Computed values

- Li3Dy2TmSe6 [C2/m]: r²SCAN electrons per atom (filled shells, Dy 5d) 1.8, electrons per atom (filled shells, Tm 5d) 1.8, electrons per atom (filled shells, Se 4p) 4.9, band centre from the valence band top (filled shells, Se 4p) -1.90 eV
- KGaW2O8 [P-3m1]: r²SCAN electron density of states mass 10 m_e, effective density of conduction states at 300 K 8e+20 per cm³, distance to the next conduction band 0.08 eV, hole mass 2.9 m_e, hole density of states mass 8.1 m_e, effective density of valence states at 300 K 5.8e+20 per cm³
- C<sub>15</sub>H<sub>10</sub>BrFO [P-1, no. 2]: HSE computed band gap 2.94 eV
- ZrCoCuSi<sub>2</sub> [I-4m2, no. 119]: r²SCAN formation energy -0.60 eV/atom
- ZrNiGe [Pnma, no. 62]: r²SCAN reflectance (450 nm) 48 %, reflectance (550 nm) 47 %, reflectance (633 nm) 51 %, reflectance (650 nm) 51 %
- Rb2HgSe [Fm-3m]: HSE computed least direct gap 2.77 eV, computed band gap with spin-orbit coupling 2.49 eV, computed least direct gap with spin-orbit coupling 2.49 eV
- ZnMnIn2O6 [R3]: r2SCAN+U effective density of valence states at 300 K 8.5e+20 per cm³, distance to the next valence band of its spin 0.00 eV, distance to the valence top of the other spin 0.05 eV
- SrBiO2F [P21/m]: r²SCAN mean electron effective mass 0.81 m_e
- orthorhombic PdSe<sub>2</sub>: r2SCAN+rVV10 elastic constant (C11) 149 GPa, elastic constant (C12) 30.3 GPa, elastic constant (C13) 33.3 GPa, elastic constant (C22) 189 GPa, elastic constant (C23) 24.5 GPa, elastic constant (C33) 31.1 GPa
- warwickite-type CoFeO(BO<sub>3</sub>): r2SCAN+U formation energy -1.94 eV/atom
- VMn<sub>11</sub>Ga<sub>2</sub>Al<sub>2</sub> [R-3m, no. 166]: r²SCAN resistivity times mean free path along worst axis 20.4 ×10⁻¹⁶ Ω m², spin polarisation of current 46 %
- LaSc<sub>2</sub>Ag<sub>2</sub> [P4/mbm, no. 127]: r²SCAN log moment slope with log volume 0.47, hydrostatic bulk modulus 64.0 GPa
- Cs<sub>2</sub>AuIF<sub>8</sub> [Immm, no. 71]: r²SCAN electrons per atom (filled shells, Cs 5p) 6.0, band centre from the valence band top (filled shells, Cs 5p) -6.25 eV, electrons per atom (filled shells, Au 5d) 8.6, band centre from the valence band top (filled shells, Au 5d) -3.72 eV, electrons per atom (filled shells, I 5p) 3.0, band centre from the valence band top (filled shells, I 5p) -3.07 eV
- Ti3PN2 [P63/mmc]: r²SCAN reflectance (450 nm) 56 %, reflectance (550 nm) 67 %, reflectance (633 nm) 74 %, reflectance (650 nm) 74 %
- Ca<sub>2</sub>RuPt<sub>3</sub>Ge<sub>4</sub> [P-4m2, no. 115]: r²SCAN elastic constant (C11) 181 GPa, elastic constant (C12) 92.9 GPa, elastic constant (C13) 106 GPa, elastic constant (C33) 180 GPa, elastic constant (C44) 45.7 GPa, elastic constant (C66) 57.3 GPa
- Pt<sub>2</sub>MnAl [P4/mmm, no. 123]: r²SCAN interband ε2 (3 eV) 14, interband ε2 (5 eV) 7.3
- wurtzite ZnS: r²SCAN electron mass (in the ab plane) 0.22 m_e, electron mass (along c) 0.19 m_e; vs expt.: electron mass = 0.28 m_e (experimental value quoted from Madelung's 1992 compilation)
- BaPtS<sub>6</sub> [P-1, no. 2]: r2SCAN+rVV10 hole mass (at 8° from c) 0.50 m_e, hole mass (at 16° from [1−10]) 5.3 m_e, hole mass (at 12° from [110]) 11 m_e
- SrMn<sub>2</sub>Sb<sub>2</sub> [P-3m1, no. 164]: r2SCAN+rVV10 electron mass (in the ab plane) 0.66 m_e, electron mass (along c) 1.2 m_e
- Li<sub>4</sub>BiGaO<sub>6</sub> [C2, no. 5]: r²SCAN energy above hull 9 meV/atom, cohesive energy 4.22 eV/atom, density 5.75 g/cm³, formation energy with spin-orbit coupling -1.810 eV/atom
- CuGa<sub>6</sub> [Cmcm, no. 63]: r²SCAN width of hyperbolic range 0.00 eV, mean interband ε2 from 800 to 2500 nm 96
- La<sub>2</sub>Cu<sub>2</sub>O<sub>2</sub>TeSe [P4mm, no. 99]: r²SCAN mean Bader charge (La) 2.03 e, mean Bader charge (Cu) 0.29 e, mean Bader charge (O) -1.35 e, mean Bader charge (Te) -0.90 e, mean Bader charge (Se) -1.03 e
- Ba<sub>2</sub>AgBiO<sub>6</sub> [C2/m, no. 12]: r²SCAN computed band gap 0.85 eV
- ZrTa<sub>4</sub>Mn<sub>5</sub> [P4/mmm, no. 123]: r²SCAN field gradient Vzz (Zr) -3.78 ×10²¹ V/m², field gradient's asymmetry (Zr) 0.00, quadrupole coupling size (Zr) 16.1 MHz, highest NQR line (Zr) 4.83 MHz
- Ta(PO<sub>4</sub>)<sub>2</sub> [Pnma, no. 62]: HSE computed least direct gap 1.07 eV, computed band gap with spin-orbit coupling 1.07 eV
- Cs<sub>6</sub>GaSb<sub>3</sub> [P2<sub>1</sub>/m, no. 11]: r2SCAN+rVV10 mean Bader basin volume (Cs) 40.0 Å³, mean Bader basin volume (Ga) 25.2 Å³, mean Bader basin volume (Sb) 56.0 Å³
- Sc<sub>6</sub>Ru<sub>5</sub>Sn [Immm, no. 71]: r²SCAN formation energy -0.63 eV/atom
- CoPSe [Pca2<sub>1</sub>, no. 29]: r²SCAN bulk modulus 142 GPa
- C<sub>15</sub>H<sub>17</sub>NO<sub>3</sub> [P2<sub>1</sub>, no. 4]: r2SCAN+rVV10 shifted to the HSE06 gap refractive index at long wavelengths 1.67, electronic permittivity 2.80, refractive index at 589 nm 1.70, birefringence at long wavelengths 0.115, birefringence at 589 nm 0.127, Abbe number 34
- CsTb5S8 [C2/m]: r2SCAN+rVV10 electron density of states mass 0.93 m_e, effective density of conduction states at 300 K 2.2e+19 per cm³, distance to the next conduction band 0.39 eV, hole mass 1.5 m_e, hole density of states mass 2.3 m_e, effective density of valence states at 300 K 8.6e+19 per cm³
- C<sub>22</sub>H<sub>28</sub>N<sub>6</sub>O<sub>8</sub>Zn [P-1, no. 2]: r2SCAN+rVV10 distance to the next valence band 0.24 eV
- LaAu<sub>4</sub>In<sub>3</sub> [R-3m, no. 166]: r²SCAN (remark: metallic, and in good metals electrons carry most of the heat) bulk over shear modulus 4.37, longitudinal sound speed 2.89 km/s, transverse sound speed 1.21 km/s, mean sound speed 1.37 km/s, Debye temperature 144 K, minimum lattice thermal conductivity 0.37 W/(m K)